LDA+U run on MgZnO2 (P3m1), Cu substituting for Zn (site 2 of 2), 1 in 8 finished: calculated widest gap near the Fermi level = 1.024 eV, calculated gap between filled and empty levels = 0.000 eV [expt.: MgZnO2 (alloy, P63mc): band gap 4.5 eV (film)]
PBEsol run on rhombohedral NiS2O8 (R3, no. 146), Cl dopant on an O site (site 4 of 8), 1 in 24 finished: net spin moment of the cell = 1 μB, largest spin moment on one atom = 0.749 μB
PBEsol run on delafossite PdCoO2, neutral Pd vacancy, 28-atom cell finished: mean outward shift of the defect site's first shell of neighbours = 0.023 Å, largest shift of a host atom = 0.023 Å
PBE+D3(BJ) run on monoclinic Hf2S2SeTe (Pm, no. 6) finished: mean spacing of the layers = 6.135 Å
r2SCAN run on C15 CsBi2, Sb dopant on a Bi site, 1 in 16 (remark: doubtful) finished: density of states within about 0.4 eV of the Fermi level = 0.336 states/eV per atom
PBEsol run on tetragonal ZrTiHf2C2N2 (P4/mmm, no. 123), neutral C vacancy, 32-atom cell, from the pure elements finished: formation energy = 1.5 eV
PET-MAD-S 1.6 (machine-learned potential) run on WGeSi (I4mm), neutral Ge vacancy, under -1% of biaxial strain in the (001) plane, 27-atom cell, from the pure elements finished: formation energy = 1.4 eV
HSE06@PBE run on monoclinic Ge9Si5 (Cm, no. 8) finished: calculated widest gap near the Fermi level = 1.003 eV, calculated gap between filled and empty levels = 1.003 eV